DFT results

crystal  symmetry  system  experiment  functional  result
rhombohedral YOCl  -  scheme: MBD-FI, parts: layers  YOCl (P4/nmm): volume = 16.75 Å³/atom (diffraction)  PBE+MBD-FI  volume from PBE with the MBD-FI many-body dispersion correction 18.99 Å3/atom; E_exf (PBE+MBD-FI) 12.0 meV/Å^2
GeF4  I-43m  scheme: MBD-FI, parts: molecules  volume = 16.50 Å³/atom (diffraction)  PBE+MBD-FI  volume from PBE with the MBD-FI many-body dispersion correction 17.92 Å3/atom; PBE+MBD-FI lattice energy 31.3 kJ mol⁻¹